Simulation summary

ordered Sn0.5625Si0.4375 [#156], -0.75% isotropic strain within the (0001) plane
functional: DFT (PBEsol)
calculated band gap: 0.00 eV

Er2Zr2O7 [#12]
functional: HSE06 hybrid DFT
calculated band gap: 5.71 eV

CdAuF5 [#2], at the lattice parameters of CaAuF5
functional: rVV10
calculated band gap: 2.03 eV

BaPtTeS6 [#163]
functional: MS0
calculated band gap: 1.07 eV

K2ZnSe2 [#72]
functional: r²SCAN+rVV10
calculated band gap: 2.72 eV
measured: band gap = 3.4 eV (powder, diffuse reflectance)

ordered Cd0.75Hg0.25Te [#7]
functional: HSE06 hybrid DFT
calculated band gap: 1.05 eV
measured: Cd0.75Hg0.25Te (alloy, F-43m): optical gap = 1.15 eV (film, electrodeposited as x = 0.72, annealed at 300 C with Hg loss, optical absorption)

Bi4P2Se3 [P-3m1], on the lattice of Bi4As2Se3
functional: HSE12
calculated band gap: 0.96 eV

Pb5Ge4Si7 [#6], at the lattice parameters of Sn5Ge4Si7
functional: DFT (PBEsol)
calculated band gap: 0.00 eV

Mg3Y3RhAgAu [P-6]
functional: HSE06 hybrid DFT
calculated band gap: 0.00 eV

SrY2S3 [#164], starting from P-3m1 structure 1
functional: rSCAN
calculated band gap: 0.00 eV

Cs3RhF6 [#12], uniaxially strained by -1% along [010]
functional: HSE06 hybrid DFT
calculated band gap: 4.66 eV

AgLiCdSiS4 [#82]
functional: r²SCAN0
calculated band gap: 3.86 eV